First-principles data

Compound	Space group	Case	Theory	Remark	Result	experimental value
β-Si3N4	P63/m	started as P63/m	DFT-LDA	-	second-order elastic constant C33 552.9 GPa; second-order elastic constant C44 97.25 GPa	C33 = 574 GPa (β, single crystal), C44 = 124 GPa (β, whiskers)
AlGaAs₂	R3m	-	DFT (PBEsol)	doubtful	εs 13.8	-
W₂GaCuO₈	P2	-	DFT (PBE)	-	mean atomic volume 11.1 Å^3/atom	-
Ti₂SrBaO₆	Fm3̄m	+1.6% uniaxial strain along [001]	rigid-ion Morse (force field)	-	energy difference ΔE with respect to the unstrained lattice 1.412 meV per atom; axial stress under uniaxial loading (tensile positive) 2.237 GPa	-
GeO₂	Pccn	-	r²SCAN0	-	computed band gap 6.46 eV	GeO2 (rutile, P42/mnm): band gap = 4.68 eV
WHfSi	P3m1	-	PET-OMat-S (machine-learned potential)	-	second-order elastic constant C44 91.70 GPa; Poisson's ratio νH in the Hill approximation 0.352; aggregate compressional wave velocity VP 4.254 km/s; transverse acoustic velocity vT in polycrystalline form 2.032 km/s; Debye temperature ΘD from the average sound velocity 259.7 K	-
HfNb5N6	P-6m2	-	DFT (PBEsol)	-	density of states N(E) averaged over approximately EF ± 0.4 eV 0.241 states/eV per atom	-
Nb₂C	P3̄m1	+2.25% shear strain between [11-20] and [0001]	revTPSS	-	density of states N(E) averaged over approximately EF ± 0.2 eV 0.436 states/eV per atom	-
Nb₂TaZrN₄	Pmm2	-3% biaxial strain in the (001) plane	r2SCAN meta-GGA	-	cell length a 2.922 Å; b 5.403 Å; c lattice constant 5.331 Å; crystal density 10.14 g/cm^3; avg. NN distance rNN 2.176 Å; shortest center-to-vertex distance in the Ta coordination polyhedron 2.184 Å	-
hcp Au	-	-	r²SCAN+D4	doubtful	density of states N(E) averaged over approximately EF ± 0.2 eV 0.290 states/eV per atom	-
MoSeTe	P6₃mc	-	rev-vdW-DF2	-	mean atomic volume 23.8 Å^3/atom	-
Ti₅C₂N₃	R3̄m	+1% biaxial strain in the (0001) plane	DFT (PBEsol)	-	mean atomic volume 9.7 Å^3/atom	-
PdReS2Se2	P3m1	-	rev-vdW-DF2	-	density of states N(E) averaged over approximately EF ± 0.2 eV 0.586 states/eV per atom; degree of spin polarisation around EF 67.00 %; maximum local spin moment 0.743 Bohr magnetons	-
TiSc₂SrO₆	R32	-	HSE06 hybrid DFT	-	computed band gap 3.60 eV	-
WAgO₃	Pm3̄m	-	DFT (PBEsol)	-	incompressibility 241 GPa	-
Al₃Ga₂P₄As	R3m	-	DFT (PBE)	-	cell length a 3.925 Å; c lattice constant 48.09 Å; crystal density 3.254 g/cm^3; avg. NN distance rNN 2.392 Å	-
HfW2TiO8	Pm	-1% uniaxial strain along [010]	DFT (PBEsol)	-	cell length a 4.829 Å; b 2.889 Å; c lattice constant 9.666 Å; crystal density 8.890 g/cm^3; avg. NN distance rNN 1.969 Å; shortest center-to-vertex distance in the W coordination polyhedron 1.943 Å	-
BiNa₃Se₃	P2₁3	-	PBE+D3(BJ)	-	me* 0.90 m0	-
WMoS4	-	sheet, -1% uniaxial strain in its plane, at right angles to a shortest lattice vector	DFT (PBE)	-	conduction band minimum below the vacuum level 4.12 eV	-
InCuClBr	Amm2	-	optB88-vdW	doubtful	density of states N(E) averaged over approximately EF ± 0.2 eV 0.252 states/eV per atom	-
SnGeO₂	P4/nmm	+4.5% biaxial strain in the (001) plane, other dimensions held	DFT-LDA	without LO-TO splitting	top zone-centre optical mode 505 cm^-1	-
BaO₂	I4₁/amd	-	DFT (PBEsol)	doubtful	density of states N(E) averaged over approximately EF ± 0.2 eV 1.572 states/eV per atom	-
HfGeO₄	Cmmm	-1.6% biaxial strain in the (010) plane	DFT (PBEsol)	-	longest center-to-vertex distance in the Ge coordination polyhedron 1.941 Å; out-of-plane strain normal to (010) 0.323 %	-
HfYC₄	Pmmm	-1% biaxial strain in the (001) plane	DFT (PBEsol)	-	mean atomic volume 9.9 Å^3/atom	-
Al₂RhOs	Fm3̄m	-	PET-OMat-S (machine-learned potential)	-	incompressibility 213 GPa	-
SnSrO₃	Cmcm	-	rigid-ion Morse (force field)	-	mean atomic volume 13.3 Å^3/atom	SnSrO3 (Pnma): volume = 13.07 Å³/atom (diffraction)
W4Cr3	C2/m	-	MACE-MPA-0 (machine-learned potential)	-	shear modulus (VRH average) 124.3 GPa; polycrystalline Young's modulus (Hill) 328.3 GPa	-
AlFe₂BiO₆	R3	-	PET-OMat-S (machine-learned potential)	without LO-TO splitting	top zone-centre optical mode 630 cm^-1	-
Zn₂CaN₂	P3̄m1	on the lattice of SrZn2N2	DFT (PBE)	-	avg. NN distance rNN 2.250 Å; average Ca-site bond length (6 nearest neighbors) 2.641 Å	-
Co₄GeSi₃	P2₁	+2.4% uniaxial strain along [010]	GFN1-xTB (tight binding)	-	energy difference ΔE with respect to the unstrained lattice 2.146 meV per atom; axial stress under uniaxial loading (tensile positive) 2.516 GPa	-
Li₄CTe₆O	P6̄2m	-	PBE+D4	-	mean atomic volume 22.5 Å^3/atom	-
Ga2PAs	P-4m2	+1% biaxial strain in the (100) plane	DFT (PBEsol)	-	c lattice constant 11.19 Å; crystal density 4.704 g/cm^3; avg. NN distance rNN 2.403 Å; shortest center-to-vertex distance in the As coordination polyhedron 2.438 Å; longest center-to-vertex distance in the As coordination polyhedron 2.449 Å; out-of-plane strain normal to (100) -0.517 %	-